Simulation summary

Ga3PtZr4 (Pmm2) by r2SCAN -> K0 133 GPa
Nb3Mn8Zn (Cm) by r2SCAN -> K0 88 GPa
Sm7Rh3 (P63mc) by r2SCAN -> K0 53 GPa
CaMg3Zn (P21/m) by r2SCAN -> K0 36 GPa
Co3Si (Fm-3m) by r2SCAN -> K0 225 GPa
Co7V (Fm-3m) by r2SCAN -> K0 179 GPa
Cs2O13P4Ti (P-1) by r2SCAN -> K0 28 GPa
As2NiY (P4/nmm) by r2SCAN -> K0 100 GPa
AuInPdSc (F-43m) by r2SCAN -> K0 125 GPa
Ge3Ni2O8 (C2/m) by r2SCAN+U -> K0 169 GPa
AuInY2 (P4/mmm) by r2SCAN -> K0 74 GPa
CoRh2Zn (P4/mmm) by r2SCAN -> K0 207 GPa
Ir2Nb5V (P-4m2) by r2SCAN -> K0 235 GPa
BCoV (P-62m) by r2SCAN -> K0 276 GPa
PbCl2-type F2Sr by r2SCAN -> K0 74 GPa; vs lab value: bulk modulus 74 GPa (powder, diamond-anvil X-ray diffraction)
In3La2Pt (P63/mmc) by r2SCAN -> K0 78 GPa
C14H6CoKN2O8 (I41/a) by r2SCAN+rVV10 -> K0 23 GPa
Sc3Ni7Al2 (R-3m) by r2SCAN -> K0 152 GPa
Cu2C2N3H2Br2 (C2/c) by r2SCAN -> K0 28 GPa
Co2Si2Th (I4/mmm) by r2SCAN -> K0 157 GPa
Cu2GaGdO7Sr2 (Ima2) by r2SCAN -> K0 127 GPa
Ti3Se (I-4) by r2SCAN -> K0 136 GPa
Fe2AlSi (P4/mmm) by r2SCAN -> K0 238 GPa
Ag3Ba4Mg (Pmm2) by r2SCAN -> K0 20 GPa
Cs2O3Pb (Cmcm) by r2SCAN -> K0 42 GPa
Al3Mg4 (P6/mmm) by r2SCAN -> K0 55 GPa
Ga3RuSr2 (P63/mmc) by r2SCAN -> K0 56 GPa
Pd5Pt (Cmmm) by r2SCAN -> K0 196 GPa
Ga4NiPt2Sr (R-3m) by r2SCAN -> K0 88 GPa
trigonal In2S3 by r2SCAN+rVV10 -> K0 41 GPa; vs lab value: In2S3 (I41/amd): bulk modulus 63 GPa (powder, high-pressure X-ray diffraction)
CCoFeGe2La2 (Cm) by r2SCAN -> K0 84 GPa
Ir2Si (Pnma) by r2SCAN -> K0 303 GPa